Simulation summary

## stishovite (SiO2) in P42/mnm
B3LYP results
calculated band gap: 7.5 eV
measured: optical gap 8.75 eV (single crystal, 290 K, optical absorption threshold)

## tetragonal Au2Mn in I4/mmm, +2.4% biaxial strain in the (001) plane
PBEsol results
lattice constant a: 3.419 Å
lattice constant c: 8.424 Å
density: 15.14 g/cm³
mean distance to the nearest neighbour: 2.755 Å
shortest distance from Au to its first shell of neighbours: 2.743 Å
longest distance from Au to its first shell of neighbours: 2.840 Å
measured: unstrained Au2Mn (body-centred tetragonal, I4/mmm): a = 3.363 Å (powder, Debye-Scherrer X-ray diffraction), density 15.33 g/cm³ (powder, Debye-Scherrer X-ray diffraction)

## Pb2BiNbO6 in I4/m
SevenNet-l3i5 (machine-learned potential) results
remark: without LO-TO splitting
highest zone-center phonon: 713 cm-1

## rhombohedral Co4Rh in R-3m
PBEsol results
largest spin moment on one atom: 1.839 μB

## Ge5Se4Te in C2/m
PET-OMat-S (machine-learned potential) results
lowest optical phonon at the zone centre (negative if imaginary): -102.9 cm⁻¹

## SnSi6C7 in R3m, +2.4% uniaxial strain along [0001], other dimensions held
PET-MAD-S 1.6+D3(BJ) (machine-learned potential) results
energy relative to the unstrained cell: 9.326 meV/atom
uniaxial stress, positive in tension: 11.10 GPa

## ZrTa2C3 in C2/m
PBEsol results
volume: 11 Å³/atom

## tetragonal ordered ZnMnAs0.5Sb0.5 in P4mm
PET-OMat-S (machine-learned potential) results
lowest optical phonon at the zone centre (negative if imaginary): 49.06 cm⁻¹

## PbGeO3 in Pm-3m
r2SCAN results
bulk modulus: 207 GPa
measured: bulk modulus 196 GPa (powder, Birch-Murnaghan fit to diamond-anvil-cell P-V data)

## rhombohedral Ti2CN in R-3m, -0.8% uniaxial strain along [0001]
PET-MAD-S 1.6 (machine-learned potential) results
volume: 10 Å³/atom

## monoclinic ZrSiO4 in P21/m
PBEsol results
formation energy: -3.1 eV/atom
measured: ZrSiO4 (I41/amd): formation enthalpy -2035 kJ/mol, or -3.516 eV/atom (powder, 298 K, oxide melt solution calorimetry)

## tetragonal ordered Hf0.25Zr0.75O2 in I-42m
MACE-MPA-0 (machine-learned potential) results
energy relative to the P-4m2 order: -0.806 meV/atom

## hexagonal Sn2Fe3Mn3 in P-6m2, -0.5% biaxial strain in the (0001) plane
PBEsol results
volume: 13 Å³/atom

## ordered InTe0.5Se0.5, 2D sheet, +2% biaxial strain in its plane
PW91 results
energy relative to the unstrained cell: 5.238 meV/atom
mean in-plane stress, positive in tension: 1.036 N/m

## trigonal Zn2HgCd3Te6 in P3m1
Stillinger-Weber (force field) results
bulk modulus: 47 GPa

## rhombohedral In2NSb in R3m, +0.75% uniaxial strain along [11-20]
PBEsol results
density of states within about 0.2 eV of the Fermi level: 0.354 states/eV per atom
energy relative to the unstrained cell: 0.082 meV/atom
uniaxial stress, positive in tension: 0.284 GPa

## Zn2TeS in P-4m2
PBEsol results
remark: doubtful: it includes the strain energy of another functional's geometry
formation energy: -0.5 eV/atom

## cubic GaMnPt2 in Fm-3m
PBEsol results
density: 14.81 g/cm³
mean distance to the nearest neighbour: 2.656 Å
lattice constant a: 6.134 Å
mean distance from the Pt site to its 8 nearest neighbours: 2.656 Å
measured: a = 6.16 Å (L21, 298 K)

## TaSi in P63/mmc, at 4.5 GPa
LDA results
lowest optical phonon at the zone centre (negative if imaginary): 64.12 cm⁻¹

## α-MoSi2, +1.6% uniaxial strain along [110]
PBE results
density of states within about 0.2 eV of the Fermi level: 0.084 states/eV per atom
energy relative to the unstrained cell: 4.315 meV/atom
uniaxial stress, positive in tension: 6.385 GPa

## AlB3N4 in P-6m2
GW (G₀W₀@PBE) results
calculated smallest direct gap: 4.790 eV

## hexagonal ordered Hf0.5Zr0.5N in P-6m2
PET-OMAD-S (machine-learned potential) results
lowest optical phonon at the zone centre (negative if imaginary): 151.4 cm⁻¹

## orthorhombic Ti3SrBa2O9 in Amm2
rigid-ion Morse (force field) results
remark: doubtful
lowest optical phonon at the zone centre (negative if imaginary): 91.33 cm⁻¹

## monoclinic MoVCl4 in P2/m
rev-vdW-DF2 results
volume: 19 Å³/atom

## monoclinic GaYScN3 in Cm
PBEsol results
mean distance from the Y site to its 4 nearest neighbours: 2.226 Å

## tetragonal AlCo2Ti in P4/mmm
PBE results
density of states within about 0.2 eV of the Fermi level: 0.559 states/eV per atom
mean Fermi velocity: 2.925 10⁵ m/s
spin polarisation near the Fermi level: 42.54 %
largest spin moment on one atom: 0.646 μB
measured: AlCo2Ti (Fm-3m): ordered moment 0.35 μB (for Co)

## rhombohedral ordered ZnIn0.5Al1.5O4 in R-3m, +1.2% shear strain between [1-100] and [0001]
PBEsol results
mean distance to the nearest neighbour: 1.946 Å
shortest distance from O to its first shell of neighbours: 1.915 Å
longest distance from O to its first shell of neighbours: 2.131 Å

## Y2Ni2SiTe in R3m, -3% biaxial strain in the (0001) plane
LDA results
energy relative to the unstrained cell: 17.61 meV/atom
mean in-plane stress, positive in tension: -4.803 GPa

## GaAlP2 in P3m1, P3m1 order with 38% unlike pairs
PBE results
formation energy: -0.5 eV/atom

## trigonal BaSb2O6 in P-31m, -1.2% biaxial strain in the (11-20) plane
PET-MAD-S 1.6 (machine-learned potential) results
volume: 16 Å³/atom
measured: unstrained BaSb2O6 (P-31m): volume 15.59 Å³/atom (294 K, diffraction)

## tetragonal IrLaP in I41md, -1.5% biaxial strain in the (110) plane
SCAN results
density of states within about 0.2 eV of the Fermi level: 0.656 states/eV per atom

## orthorhombic SnO in Pmn21
LDA results
volume: 17 Å³/atom
measured: SnO (P4/nmm): volume 17.46 Å³/atom (diffraction)